DFT results

| Compound | Symmetry | System | Functional | Result | lab value |
|---|---|---|---|---|---|
| Ti3H4Se8 | #2 | - | r2SCAN+D4 | volume 22.0 Å³ per atom | - |
| calcium zirconium fluoride (CaZrF6) | #132 | - | PBE0 | calculated band gap 9.61 eV | - |
| KAsS2 | Cc | - | r2SCAN+rVV10 | formation energy -0.76 eV per atom | - |
| RbClF | I4/mmm | - | DFT-HSE06 | calculated least direct gap 4.64 eV | - |
| PbSnTa2S4 | Pmm2 | no spin | DFT-r2SCAN | density 7.88 g/cm³; cohesive energy 5.20 eV/atom; states at Fermi level 0.263 per eV per atom | - |
| barium nickel phosphide (BaNi2P2) | #139 | - | r2SCAN+rVV10, from the optical spectrum | plasma energy of the free electrons 5.02 eV | - |
| Lu-Zr-Rh compound LuZrRh2 | #225 | - | DFT-r2SCAN | formation energy -0.90 eV per atom | - |
| LiDyO2 | P21/c | - | DFT-r2SCAN | electronic permittivity 3.49; lowest optical vibration 95 cm⁻¹; highest vibration at Γ, with the longitudinal shift 710 cm⁻¹; frequency of Li in step with its own copies 431 cm⁻¹ | - |
| uranium scandium carbide (UScC2) | #166 | - | DFT-PBEsol | net magnetic moment 0.00 μB per atom | - |
| barium strontium copper oxide (BaSr3Cu8O16) | #65 | - | DFT-PBEsol | formation energy -1.30 eV per atom | - |
| PdBrF | #13 | - | DFT-r2SCAN | electronic permittivity 7.08 | - |
| Mg4Pt5ZnGe5 | Pnma | - | DFT-r2SCAN | density 9.81 g/cm³; energy above competing phases 59 meV/atom; cohesive energy 4.29 eV/atom; states at Fermi level 0.28 per eV per atom | - |
| Y-Co-Ga compound YCoGa2 | #63 | compare: mixture | RPBE against the same mixture | energy in RPBE above the mixture of its competing phases -28 meV per atom | - |
| K2W4O13 | P6 | - | DFT-r2SCAN | net magnetic moment 0.00 μB per atom | - |
| Zn2GeO4 | #121 | - | DFT-HSE06 | calculated least direct gap 4.02 eV | Zn2GeO4 (R-3): band gap 4.68 eV |
| strontium gold arsenide (Sr2AuAs) | #225 | - | DFT-HSE06 | calculated band gap 0.81 eV | - |
| langasite-type Ba3Ga3NbSi2O14 | - | - | DFT-r2SCAN | static dielectric constant 12.6 | - |
| NaTe | P63/mmc | - | DFT-r2SCAN | formation energy -0.84 eV per atom | NaTe (phase not stated): formation enthalpy -173.3 kJ/mol, or -0.8981 eV/atom |
| lanthanum ruthenium copper iodide (La4RuCuI2) | #166 | - | DFT-r2SCAN | root-mean-square Fermi velocity 2.99 10⁵ m/s; ratio of the middle to the lowest plasma frequency 2.9 | - |
| TbNi2Sn2 | P21/m | - | a learned potential, Reuss's bound at 300 K, on a structure that the potential relaxed and DFT didn't | Reuss bulk modulus at 300 K by a learned potential 104.7 GPa | - |
| CoAlV2O8 | Cm | - | DFT-r2SCAN | volume 10.6 Å³ per atom | - |
| Sc2GeI2 | #166 | - | phonons at Γ and the response to a field (r2SCAN+rVV10) | static permittivity, as AMSET was given it 20.2; polar phonon's effective energy 31 meV | - |
| rubidium bismuth titanium oxide (RbBiTi2O6) | #99 | - | DFT-PBEsol | net magnetic moment 0.00 μB per atom | - |
| Hg2Cd | P6222 | - | a learned potential, harmonic, on a structure that the potential relaxed and DFT didn't | lowest optical phonon at Γ (negative if imaginary) by a learned potential 8 cm⁻¹; highest phonon at Γ without the LO shift by a learned potential 103 cm⁻¹; lowest phonon among the waves that double the cell (negative if imaginary) by a learned potential -6 cm⁻¹; top of the phonon spectrum by a learned potential 121 cm⁻¹ | - |
| NbOI2 | #31 | - | r2SCAN+D4 | formation energy -1.48 eV per atom | - |
| W2SiP | #187 | - | DFT-r2SCAN | net magnetic moment 0.00 μB per atom | - |
| Na2CO3 | #15 | - | DFT-HSE06 | calculated least direct gap 5.64 eV | - |
| Ca-Cu-Ga compound Ca2Cu2Ga | #71 | - | PBEsol with the coupling to phonons | Sommerfeld coefficient γ 6.77 mJ/(mol K²) | - |
| Li3OBr antiperovskite | - | - | r2SCAN+D4 | volume 12.2 Å³ per atom | volume 13.35 Å³/atom (diffraction) |
| Lu-Rh compound LuRh3 | #221 | - | DFT-PBEsol | resistivity at 300 K of a square wire 8 nm wide 25.5 μΩ cm | - |
| cesium tantalum fluoride (CsTaF6) | #148 | - | DFT-r2SCAN | formation energy -3.54 eV per atom | - |
| BaNdO(BO3) | #6 | - | DFT-r2SCAN | density 5.53 g/cm³ | - |